DFT results

* β-mercuric sulfide: DFT-PBEsol V/N 25.5 Å^3/atom [experimental value: volume 25.05 Å³/atom (diffraction)]
* Ga₇AsP₃Sb₃ (space group R3, #146): DFT-PBE V/N 24.8 Å^3/atom
* ordered InSb₀.₇₅P₀.₂₅ (space group P-43m, #215): DFT (LDA) V/N 31.5 Å^3/atom
* ordered Zn₀.₇₅Cd₀.₂₅O (space group P-43m, #215): DFT-PBE V/N 13.4 Å^3/atom